DFT results

According to r²SCAN+rVV10, triclinic RbY3In2Se6 in P-1, no. 2 has a volume of 29.2 Å³/atom. According to G0W0 with the Bethe-Salpeter equation (from r²SCAN), tetragonal ordered Hf0.75Ti0.25O2 in I-42m, no. 121 has a lowest zero-momentum exciton energy EX (G0W0/BSE) of 4.94 eV and a calculated Eb of the optical-gap exciton of 0.86 eV. At the r²SCAN level, tetragonal LiCu5As2Se8 in P-4, no. 81 shows a density of 5.30 g/cm³, an energy above the convex hull of competing phases of 14 meV per atom, an atomization energy per atom of 3.23 eV/atom and an electronic DOS g(EF) of 0.14 per eV per atom. At the r²SCAN+rVV10 level, the monoclinic Sn2Nb2O7(001) surface in P2_1, no. 4 shows a VBM depth below vacuum of 5.47 eV. At the RPBE level, the monoclinic ScHf7N10(010) surface in Pm, no. 6 (slab: large) shows a RPBE adsorption energy of H of -0.21 eV. At the r²SCAN level, the monoclinic Cu2HgSiTe2S2(100) surface in C2, no. 5 shows a specific surface energy of 0.26 J m-2. At the r²SCAN+rVV10 level, triclinic Cs6RbSiAs7S15 in P-1, no. 2 shows a formation enthalpy of -0.79 eV/atom. According to r²SCAN+rVV10, triclinic Be2V2O7 in P-1, no. 2 has a formation enthalpy of -2.62 eV/atom. At the r²SCAN level, the trigonal Sr6HfZr2Ge2SiO18(10-10) surface in P-3, no. 147 shows a specific surface energy of 1.47 J m-2. At the r²SCAN level, Ac3GeSe2 in Immm shows a compression modulus of 60 GPa. According to r²SCAN, the hexagonal ordered Hf0.25Ti0.75N(10-10) surface in P6_3/mmc, no. 194 has a specific surface energy of 2.01 J m-2. According to HSE06 with spin-orbit coupling, rhombohedral RbPb2BiSe4 in R3m, no. 160 has a calculated bandgap energy of 0.37 eV. At the r²SCAN level, monoclinic Sr6Ce2O9 in C2/m, no. 12 (elements: metals) shows a lowest energy change on exchanging the positions of two dissimilar atoms of 0.07 eV. At the r²SCAN with spin-orbit coupling level, GaB4As5 in I-4 shows a spin-orbit split-off energy ΔSO (r2SCAN) of 0.257 eV, a VBM spin splitting (r2SCAN) of 0.000 meV, a r2SCAN k-linear spin-splitting coefficient at the VBM of 0.00 eV Å, a Rashba character of the spin texture around the valence band maximum in r²SCAN of 0.00 % and a conduction-band-edge spin splitting calculated with r²SCAN of 1 meV. According to r²SCAN (on a learned potential's structures, which DFT didn't relax again where its forces were small, with any size correction from that potential's own relaxations), orthorhombic SrPt3O6 in Immm, no. 71 has a migration energy for vacancy-mediated O diffusion along the most favorable pathway of 2.76 eV. At the HSE06 level, monoclinic lanthanum niobate in C2/c, no. 15 shows a calculated smallest direct gap of 5.26 eV. In the lab, LaNbO4 (monoclinic fergusonite, C2/c) shows a band gap of 4.35 eV (powder, UV-vis diffuse reflectance). At the the RPA on the rivals' mixture (on r²SCAN's orbitals) level, orthorhombic cobalt digermanide in Cmce, no. 64 shows an energy relative to the competing phase assemblage in the random-phase approximation of 13 meV per atom. At the r²SCAN+D4 level, trigonal Ga2GeSe4 in P-3m1, no. 164 shows a net spin moment of 0.00 Bohr magnetons per atom. According to r²SCAN, tetragonal MnN4 in I4_1/amd, no. 141 has a density of 2.58 g/cm³, an energy above the convex hull of competing phases of 339 meV per atom, an atomization energy per atom of 4.37 eV/atom and an electronic DOS g(EF) of 0.21 per eV per atom. According to HSE06, orthorhombic Yb2GeS4 in Pnma, no. 62 has a calculated bandgap energy of 1.06 eV. According to r²SCAN, the orthorhombic NiRu(013) surface in Pmmn, no. 59 has a specific surface energy of 2.63 J m-2. According to r²SCAN+U, triclinic Nd2Cu(SO4)2(TeO3)2 in P-1, no. 2 (remark: 4f moments left out) has a largest site-resolved magnetic moment of 0.72 μB, a magnetization of 0.00 T and an energy advantage of parallel spin alignment over the best alternative arrangement of -2 meV per magnetic atom. At the r²SCAN level, Sc2ZrCd2B4 in P-3m1 shows an area-weighted mean surface energy from the Wulff construction of 1.34 J m-2, a largest {hkl} Wulff area fraction of 44 %, an ECS flatness of 2.17, an elongation of the Wulff shape of 1, a sphericity Ψ of the equilibrium particle shape of 0.85 and a formation energy ΔEf for a 5 nm crystallite of -0.540 eV/atom. According to r²SCAN+rVV10, GdAg14Cd6GaSn6Te14Se14 in P1 (remark: the magnetic order is undecided) has a largest site-resolved magnetic moment of 6.98 μB, a magnetization of 0.05 T and an energy advantage of parallel spin alignment over the best alternative arrangement of 0.0 meV per magnetic atom.